First-principles data

Calculations on FeCo2Ir2ZnGa2 [P4mm] with rVV10 yield a net moment of 0.58 μB per atom. Calculations on calcite-type FeBO3 [R-3c] (-2% uniaxial strain along [0001]) with PBEsol yield a net moment of 0.00 μB per atom. Calculations on UCo<sub>2</sub>Ge<sub>2</sub> [I4/mmm, tetragonal] (+0.8% biaxial strain in the (001) plane) with WC (remark: doubtful: the cells may be in different spin or electronic states, so their differences needn't come from the stated change) yield a net moment of 0.00 μB per atom. With LDA, we obtain for Fe (elemental iron) [Fm-3m, cubic] (+1.2% shear strain between [001] and [110]) a net moment of 0.00 μB per atom. In experiments on unstrained Fe (Im-3m), the saturation moment per atom is 2.2 μB (bulk). With r2SCAN, we obtain for MnFe<sub>2</sub>PtPd<sub>2</sub> [P4mm, tetragonal] (on the lattice of MnFe2PtNi2) a net moment of 0.00 μB per atom. Calculations on UAsTe [P4/nmm] (+4.5% biaxial strain in the (001) plane) with r2SCAN yield a net moment of 0.86 μB per atom. Experiment gives unstrained UAsTe (I4/mmm) a saturation moment per atom of 0.43 μB (magnetization). Calculations on HfFe<sub>4</sub>Zr [F-43m, cubic] with PBEsol yield a net moment of 0.98 μB per atom. With r2SCAN+rVV10, we obtain for Ni3Fe [I4/mmm] a net moment of 1.27 μB per atom. In the lab, Ni3Fe (Pm-3m) shows a saturation moment per atom of 1.183 μB (magnetic induction). With HSE06, we obtain for Mg<sub>4</sub>MnSe<sub>4</sub>Te [I-4, tetragonal] a net moment of 0.50 μB per atom. With HSE06, we obtain for CuAl<sub>4</sub>MnSe<sub>8</sub> [R3m, rhombohedral] a net moment of 0.29 μB per atom. Calculations on CsNiO<sub>2</sub> [Cmcm, orthorhombic] (spins alternating (010) planes) with HSE06 yield a net moment of 0.00 μB per atom. Calculations on URuGa [P-62m] with AM05 yield a net moment of 0.44 μB per atom. Calculations on Ti2Ta2AgCu5 [P4mm] with WC yield a net moment of 0.05 μB per atom. Calculations on Co2NiIrAl4 intermetallic [Pmm2, no. 25] with HISS yield a net moment of 0.27 μB per atom. With HSE06, we obtain for Hf<sub>2</sub>TiRuO<sub>8</sub> [C2/m, monoclinic] a net moment of 0.17 μB per atom. With M11, we obtain for CsCrSO6 [P312] (spins up-up-down) a net moment of 0.04 μB per atom.